AlSiCN (P3m1); r²SCAN+rVV10; volume 10.3 Å³/atom
Hf₂CoIn (#12); r²SCAN; volume 19.3 Å³/atom
Cu₂ZnO₄ (#141); r²SCAN+U; volume 10.9 Å³/atom
elpasolite Rb₂NaScF₆; r²SCAN; volume 15.7 Å³/atom
NiWO₄ (#13); r²SCAN; volume 10.6 Å³/atom [observed: volume = 10.65 Å³/atom (diffraction)]
rock-salt LuSe (Fm-3m); r²SCAN; volume 22.2 Å³/atom [observed: volume = 21.67 Å³/atom (diffraction)]
Gd3YO6 (Ia-3); HSE06; volume 15.5 Å³/atom
YIn(AsO₄)₂ (#119); r²SCAN; volume 12.6 Å³/atom
Cs₃CoF₅ (#140); HSE06; volume 23.3 Å³/atom
Ga₄SnO₈ (#12); r²SCAN; volume 11.6 Å³/atom
RbNaPbO₃ (#15); HSEsol; volume 16.8 Å³/atom
CuCrRhSe₄ (#74); r²SCAN; volume 19.6 Å³/atom
Zr₅CuSb₃ (#193); r²SCAN; volume 20.8 Å³/atom
CeFe₃B₂ (#65); r²SCAN; volume 11.5 Å³/atom
CuAlTeS (#9); r²SCAN+rVV10; volume 22.2 Å³/atom
ZnBeTe₂ (#122); r²SCAN+rVV10; volume 25.2 Å³/atom
thiospinel CuCo₂S₄; r²SCAN+rVV10; volume 14.8 Å³/atom [observed: volume = 15.14 Å³/atom (diffraction)]
Sr₃In₂O₅F₂ (#139); r²SCAN; volume 15.4 Å³/atom
C2H7NS (Cc); r²SCAN+rVV10; volume 9.3 Å³/atom [observed: volume = 9.54 Å³/atom (193 K, diffraction)]
D022 HfGa3 (I4/mmm); r²SCAN; volume 16.8 Å³/atom [observed: volume = 17.01 Å³/atom (diffraction)]
Ti₅Nb₂O₁₄ (#35); r²SCAN+U; volume 11.0 Å³/atom
Os₅AlSi₄ (#123); r²SCAN; volume 12.8 Å³/atom
Tl₂Fe(SO₄)₂·6H₂O Tutton salt; r²SCAN+U; volume 11.0 Å³/atom
Cs₂NaTlF₆ (#225); r²SCAN; volume 18.2 Å³/atom
CsBO₂ (#167); r²SCAN; volume 18.9 Å³/atom [observed: volume = 18.71 Å³/atom (diffraction)]
SrCa2(PO4)2 (R-3m); r²SCAN; volume 11.8 Å³/atom
As₂Te₂S (#166); r²SCAN+rVV10; volume 25.6 Å³/atom
Ba₃Fe₂O₆ (#14); r²SCAN+U; volume 18.9 Å³/atom
Pr3CoO6 (Cmc21); r²SCAN+U; volume 15.4 Å³/atom
NiZr₂N₂ (#139); r²SCAN; volume 12.1 Å³/atom
Cu2Te (Fm-3m); r²SCAN; volume 19.1 Å³/atom
Li₅Ti₃S₈ (#166); r²SCAN; volume 16.2 Å³/atom